| compound | symmetry | theory | remark | result | expt. |
|---|---|---|---|---|---|
| CsBeF3 | Cmc21 | r2SCAN0 | - | calculated min. direct gap 10.22 eV; crystal density 3.64 g/cc; energy relative to competing phases -2 meV atom⁻¹ | - |
| EuBi2O4Br | P4/mmm | PBE | - | calculated min. direct gap 0.15 eV | - |
| tristrontium tungstate | Cc | HSE06 | - | calculated min. direct gap 4.60 eV | - |
| CsAuTe | Pmma | HSE06 | - | calculated min. direct gap 1.81 eV | - |
| PtTiO4 | Imma | HSE06 | - | calculated min. direct gap 3.33 eV | - |
| RbCoGe2O6 | C2/c | HSE06 | - | calculated min. direct gap 3.24 eV | - |
| NdOH | P21/m | r2SCAN | 4f levels left out | calculated min. direct gap 2.75 eV | - |
| Ba2ScTaS6 | P-3m1 | HSE06 | - | calculated min. direct gap 0.59 eV | - |
| Rb2MnF5 | P4/mmm | HSE06 | - | calculated min. direct gap 4.10 eV | - |
| magnesium hexafluorostannate | R-3 | HSE06 | - | calculated min. direct gap 7.86 eV | - |
| CsNbW2Se6 | P-62m | HSE06 | - | calculated min. direct gap 1.58 eV | - |
| RbNaFe2O4 | C2221 | PBE | - | calculated min. direct gap 1.55 eV | - |
| Mg3CdS4 | P63mc | HSE06 | - | calculated min. direct gap 3.83 eV; crystal density 2.79 g/cc; energy relative to competing phases 10 meV atom⁻¹ | - |
| Cu2MgSe2 | P-3m1 | HSEsol | - | calculated min. direct gap 1.63 eV; crystal density 5.89 g/cc; energy relative to competing phases -3 meV atom⁻¹ | - |
| AgBiP2Se6 | P-31c | HSE06 | - | calculated min. direct gap 2.10 eV | AgBiP2Se6 (R-3): smallest direct gap 1.67 eV (at 20 K, by thermoreflectance, on a thin flake) |
| KOs2O5(OH) | Cc | r2SCAN+rVV10 | - | calculated min. direct gap 0.51 eV | - |
| Cs2(OH)2·H2O | Pmm2 | HSE06 | - | calculated min. direct gap 4.92 eV | - |
| TlBa2TaO6 | I4/m | HSE06 | - | calculated min. direct gap 3.99 eV | - |
| B3 magnesium selenide | - | r2SCANh | - | calculated min. direct gap 3.87 eV; crystal density 3.27 g/cc; energy relative to competing phases 5 meV atom⁻¹ | band gap 4.05 eV (zinc blende, 300 K); MgSe (rock salt, Fm-3m): density 4.21 g/cm³ |
| rubidium tetrachloroplatinate | P4/mmm | HSE06 | - | calculated min. direct gap 3.50 eV | - |
| Gd3CSe2F | P63/mmc | PBE | - | calculated min. direct gap 0.34 eV | - |
| K4RhO5 | I4 | HSE06 | - | calculated min. direct gap 2.19 eV; crystal density 3.17 g/cc | - |
| Cs2AgHgCl6 | I4/mmm | r2SCAN+rVV10 | - | calculated min. direct gap 0.33 eV | - |
| cesium hexafluoroplatinate(IV) | Fm-3m | HSE06 | - | calculated min. direct gap 5.16 eV; crystal density 4.89 g/cc | - |
| CaPb2TeO6 | P21/c | HSE06 | - | calculated min. direct gap 4.20 eV | - |
| La3BiSe3 | Pm-3m | HSE06 | - | calculated min. direct gap 0.85 eV | - |
| kotoite-type nickel orthoborate | - | HSE06 | - | calculated min. direct gap 4.99 eV; crystal density 4.87 g/cc | - |
| NaCdVO4 | Cmcm | HSE06 | - | calculated min. direct gap 4.70 eV | - |
| MgZrN2 | I41/amd | PBE | - | calculated min. direct gap 0.62 eV | - |
| SrSnSe2 | P21/m | HSE06 | - | calculated min. direct gap 0.51 eV | - |
| Rb2La2ZnS5 | P3m1 | HSE06 | - | calculated min. direct gap 3.19 eV | - |
| Ca2ZrTe4 | Cmmm | HSE06 | - | calculated min. direct gap 0.92 eV | - |